Calculated properties

hexagonal NaSnN (P6<sub>3</sub>mc, hexagonal) | r²SCAN+rVV10 | computed energy gap: 1.5 eV
orthorhombic Tb<sub>2</sub>SeS<sub>2</sub> (Immm, orthorhombic) | an optimally tuned hybrid (remark: 4f levels left out) | computed energy gap: 3.3 eV
rhombohedral BaAl<sub>2</sub>Sb<sub>2</sub>O<sub>7</sub>(10-14) surface (R32, rhombohedral) | r²SCAN (remark: perhaps lowered by a distortion) | surface energy σ: 0.9 J m⁻²
Pr2Zn3Ge6 (Cmcm) | r²SCAN+rVV10 | V/N: 20 A^3/atom; vs measured: volume 19.79 Å³/atom (293 K, diffraction)
tetragonal Ag<sub>2</sub>CdSiTe<sub>4</sub>(1 0 1) surface (I-42m, tetragonal) | r²SCAN+rVV10 | surface energy σ: 0.4 J m⁻²
D024 HfPt3 (P63/mmc) | the bands' velocities (r²SCAN, with PBEsol's spin-orbit correction) | plasma frequency ω<sub>p</sub> (r²SCAN, with any spin-orbit correction): 1.70 eV
SiSe (Cmc21) | r²SCAN+D4 | static dielectric constant ε<sub>0</sub>: 10
orthorhombic Hf<sub>3</sub>MoZn<sub>2</sub>(1 3 2) surface (Cmmm, orthorhombic) | r²SCAN | WF: 4.3 eV
SrCaLaBiO6 (Pc) | r²SCAN+rVV10 | formation energy: -2.7 eV/atom
Ba3CeSe7 (Imm2) | r²SCAN+rVV10 | largest principal value of the r2SCAN BTE lattice thermal conductivity tensor at 300 K: 1.65 W/m-K
orthorhombic AgBiS (Pnma, orthorhombic) | r²SCAN+rVV10 | net magnetization: 0.0 μ_B/atom
cubic ordered InSb<sub>0.25</sub>P<sub>0.75</sub> (P-43m, cubic) | r²SCAN+rVV10 | a-axis lattice thermal conductivity at 300 K (r2SCAN, phonon BTE): 18.63 W/m-K | κ<sub>L</sub> along b at 300 K (r2SCAN, phonon BTE): 18.63 W/m-K | κ<sub>L</sub> along c at 300 K (r2SCAN-BTE): 18.63 W/m-K | MFP below which phonons contribute 50% of κ<sub>lat</sub> at 300 K (r²SCAN, BTE): 284.0 nm | κ<sub>L</sub> (avg., isotopically pure, 300 K, r2SCAN-BTE): 18.71 W/m-K | τ<sub>4ph</sub>⁻¹/τ<sub>tot</sub>⁻¹ for heat-carrying modes (r2SCAN-BTE, T = 300 K): 17.3 %
orthorhombic KGd<sub>2</sub>CuSe<sub>4</sub> (Cmcm, orthorhombic) | r²SCAN | density: 5.81 g/cm^3 | energy above the convex hull of competing phases: -21 meV per atom | cohesion energy: 4.60 eV/atom
BaGe7N10 (Pc) | r²SCAN | bulk modulus: 126 GPa
monoclinic Na<sub>2</sub>MnO<sub>3</sub> (C2/m, monoclinic) | r²SCAN+U | computed energy gap: 2.6 eV
HgCd3Te4 (P-43m), (100) surface | r²SCAN+rVV10 | surface energy σ: 0.3 J m⁻²